Task: estimate the DFT-HSE06 result for LaPtPb3 (space group I4mm) (remark: without LO-TO splitting).
Answer: highest zone-center phonon 158 cm⁻¹

Q: What does DFT-PBEsol give for C2La3 (space group P-3m1, No. 164) (remark: without LO-TO splitting)?
A: The highest zone-center phonon is 459 cm⁻¹.

Task: estimate the PET-OMAD-S (machine-learned potential) result for HfInIr2 (space group I4/mmm, No. 139) (remark: without LO-TO splitting).
Answer: highest zone-center phonon 185 cm⁻¹

Task: estimate the DFT (LDA) result for H5IrSr2 (space group I4mm, No. 107) (ε_[001] = +3.6%, uniaxial) (remark: without LO-TO splitting).
Answer: highest zone-center phonon 1978 cm⁻¹

Q: What does DFT-PBEsol give for CdNi4Sc (space group F-43m, No. 216) (ε_[001] = +2%, uniaxial) (remark: without LO-TO splitting)?
A: The highest zone-center phonon is 349 cm⁻¹.

Q: What does DFT-r2SCAN give for As2CdK3Rb (space group R3m, No. 160) (remark: without LO-TO splitting)?
A: The highest zone-center phonon is 256 cm⁻¹.

Q: What does MACE-MPA-0 (machine-learned potential) give for Ru2TaZr (space group Fm-3m, No. 225) (remark: without LO-TO splitting)?
A: The highest zone-center phonon is 202 cm⁻¹.

Task: estimate the PET-MAD-S 1.6 (machine-learned potential) result for AuCl2Cs4H (space group P2/m, No. 10) (ε_[010] = +1%, uniaxial) (remark: without LO-TO splitting).
Answer: highest zone-center phonon 427 cm⁻¹

Q: What does DFT-PBEsol give for LaNi2Ti (space group Amm2, No. 38) (remark: without LO-TO splitting)?
A: The highest zone-center phonon is 200 cm⁻¹.

Q: What does DFT-PBEsol give for CuGeTi2 (space group P4/mmm, No. 123) (+0.5% equibiaxial strain in (001)) (remark: without LO-TO splitting)?
A: The highest zone-center phonon is 325 cm⁻¹.

Q: What does rVV10 give for GePTe3 (space group R-3, No. 148) (remark: without LO-TO splitting)?
A: The highest zone-center phonon is 266 cm⁻¹.

Task: estimate the DFT-PBEsol result for RuPSe (space group P21/c) (remark: without LO-TO splitting).
Answer: highest zone-center phonon 392 cm⁻¹

Task: estimate the DFT-HSE06 result for Mg3Zr2 (space group R-3m, No. 166) (+2% equibiaxial strain in (0001)) (remark: without LO-TO splitting).
Answer: highest zone-center phonon 239 cm⁻¹

Q: What does CHGNet 0.3.0 (machine-learned potential) give for LiRuF6 (space group P312) (+3% biaxial strain in the (11-20) plane, other dimensions held) (remark: without LO-TO splitting)?
A: The highest zone-center phonon is 591 cm⁻¹.

Q: What does GFN1-xTB (tight binding) give for h-BN (space group P63/mmc) (+1.2% shear strain between [11-20] and [0001]) (remark: doubtful: differences from other cells or methods may come from unequal k-meshes, smearings or other settings; without LO-TO splitting)?
A: The highest zone-center phonon is 1255 cm⁻¹.
Measurements on unstrained BN (hexagonal, P63/mmc) find a highest zone-centre phonon of 1370 cm⁻¹ (Lorentz oscillator parameters from literature infrared data).

Q: What does PBEsol+D3(BJ) give for zinc-blende HgSe (space group F-43m, No. 216) (ε_[111] = -1%, uniaxial) (remark: without LO-TO splitting)?
A: The highest zone-center phonon is 138 cm⁻¹.
Experimentally, unstrained HgSe (F-43m) has a highest zone-centre phonon of 133 cm⁻¹ (90 K, Raman scattering).

Q: What does DFT-PBEsol give for wurtzite GaN (+2% equibiaxial strain in (10-10), other strain components zero) (remark: without LO-TO splitting)?
A: The highest zone-center phonon is 641 cm⁻¹.
As measured, unstrained GaN (P63mc) has a highest zone-centre phonon of 692 cm⁻¹ (300 K, inelastic x-ray scattering).

Task: estimate the GFN1-xTB (tight binding) result for AlB4N5 (space group I-4m2, No. 119) (remark: without LO-TO splitting).
Answer: highest zone-center phonon 1091 cm⁻¹

Task: estimate the DFT-r2SCAN result for Cu3Ir4 (space group R3, No. 146) (at 20 GPa) (remark: without LO-TO splitting).
Answer: highest zone-center phonon 254 cm⁻¹

Q: What does DFT-PBEsol give for LiLaS2 (space group R3m) (remark: without LO-TO splitting)?
A: The highest zone-center phonon is 291 cm⁻¹.

Q: What does PET-MAD-S 1.6 (machine-learned potential) give for PbGe2 (space group P-3m1) (remark: without LO-TO splitting)?
A: The highest zone-center phonon is 255 cm⁻¹.

Q: What does DFT-PBEsol give for Ag2GeMoN4 (space group I-4) (remark: without LO-TO splitting)?
A: The highest zone-center phonon is 899 cm⁻¹.

Q: What does PET-MAD-S 1.6 (machine-learned potential) give for F4H2InK (space group I422, No. 97) (remark: without LO-TO splitting)?
A: The highest zone-center phonon is 1445 cm⁻¹.

Q: What does PET-OMat-S (machine-learned potential) give for D019 GeMn3 (+1.6% equibiaxial strain in (0001)) (remark: without LO-TO splitting)?
A: The highest zone-center phonon is 276 cm⁻¹.